Computed values

Calculations on PbFCl-type dysprosium oxychloride with hybrid DFT (HSE06) (remark: 4f levels left out) yield a theoretical energy band gap of 6.42 eV. Experimentally, it has an optical gap of 5.72 eV (tetragonal PbFCl-type, powder, diffuse reflectance spectroscopy).
Calculations on CaIn4Mg in P4/mmm, No. 123 with DFT (r2SCAN) yield a theoretical energy band gap of 0.00 eV.
Calculations on CaIn2Se4 in R-3m with hybrid DFT (HSE06) yield a theoretical energy band gap of 1.91 eV.
With r2SCAN+rVV10, we obtain for B7F6Y6 in Amm2, No. 38 (non-spin-polarized) a theoretical energy band gap of 0.00 eV.
With hybrid DFT (HSE06), we obtain for Ba3NaSbSn in Pmn2_1, No. 31 a theoretical energy band gap of 0.52 eV.
With evGW0, we obtain for KMgSb in P4/nmm, No. 129 a theoretical energy band gap of 2.47 eV.
With hybrid DFT (HSE06), we obtain for Li3VO4 in I-42m a theoretical energy band gap of 5.74 eV. As measured, Li3VO4 (Pmn21) has an optical gap of 3.87 eV (single crystal, UV-visible transmission edge).
With hybrid DFT (HSE06), we obtain for AgScSe2 in R-3m, No. 166 a theoretical energy band gap of 1.94 eV.
With hybrid DFT (HSE06), we obtain for WMoSe4 in Pmma a theoretical energy band gap of 1.61 eV. As measured, Mo0.5W0.5Se2 (monolayer, P63/mmc) has an optical gap of 1.57 eV (monolayer, 300 K, photoluminescence).
Calculations on AgAsCl2Hg2 in I-42d, No. 122 with DFT (r2SCAN) yield a theoretical energy band gap of 0.85 eV.
Calculations on MgNa2O4Si in Pna2_1, No. 33 with DFT (r2SCAN) yield a theoretical energy band gap of 4.58 eV.
With hybrid DFT (HSE06), we obtain for CsHO6Ta2 in Cc, No. 9 a theoretical energy band gap of 5.27 eV.
With DFT (r2SCAN), we obtain for CoGeTa in Pnma, No. 62 a theoretical energy band gap of 0.00 eV.
With DFT (r2SCAN), we obtain for PSiW2 in P-6m2, No. 187 a theoretical energy band gap of 0.00 eV.
With DD-RSH-CAM with spin-orbit coupling, we obtain for 1T-HfS2 in P-3m1 a theoretical energy band gap of 2.07 eV. As measured, it has a band gap of 2.0 eV (indirect).
Calculations on Br2H2Th in Cmcm, No. 63 with hybrid DFT (HSE06) yield a theoretical energy band gap of 0.61 eV.
Calculations on K6S4Zn in P6_3mc, No. 186 with hybrid DFT (HSE06) yield a theoretical energy band gap of 3.00 eV.
With DFT (r2SCAN), we obtain for K4OSb2Sr2 in I4/mmm, No. 139 a theoretical energy band gap of 1.43 eV.
With DFT (r2SCAN), we obtain for AlP2 in Pa-3, No. 205 a theoretical energy band gap of 0.00 eV.
With hybrid DFT (HSE06), we obtain for SnCl2 in P-3m1 a theoretical energy band gap of 2.84 eV. When SnCl2 (Pnma) is measured, the band gap is 3.9 eV (300 K, diffuse reflectance).
With DFT (r2SCAN), we obtain for N2PdRa in P2/m, No. 10 a theoretical energy band gap of 0.00 eV.
With hybrid DFT (HSE06), we obtain for CsRbPd2Te4 in P2/c a theoretical energy band gap of 1.10 eV.
With DFT (r2SCAN), we obtain for CSc2Si2Y2 in I4/mmm, No. 139 a theoretical energy band gap of 0.00 eV.
With hybrid DFT (HSE06), we obtain for Lu2S2Te in R-3m, No. 166 a theoretical energy band gap of 2.46 eV.
Calculations on zinc nitride fluoride (Zn2NF) in I-42d, No. 122 with hybrid DFT (HSE06) yield a theoretical energy band gap of 2.35 eV. Measurements on Zn2NF (phase not stated) find a band gap of 2.8 eV.
Calculations on Tl2CO3 in C2/m with hybrid DFT (HSE06) yield a theoretical energy band gap of 4.31 eV.
With hybrid DFT (HSE06), we obtain for Br2Se2Sn3 in R-3m, No. 166 a theoretical energy band gap of 0.68 eV.
Calculations on sodium yttrium oxide (NaYO2) in P6_3/mmc, No. 194 with DFT (r2SCAN) yield a theoretical energy band gap of 4.65 eV.
With r2SCAN+rVV10, we obtain for NaSbF6 in R-3 a theoretical energy band gap of 6.23 eV.
With hybrid DFT (HSE06), we obtain for Ca2F10Hg3Zn2 in P-1, No. 2 a theoretical energy band gap of 3.02 eV.
With HSE06 with spin-orbit coupling, we obtain for CdSn4Te5 in R-3m, No. 166 a theoretical energy band gap of 0.00 eV.
With hybrid DFT (HSE06), we obtain for GeMg6N2Se in P4/mmm, No. 123 a theoretical energy band gap of 0.55 eV.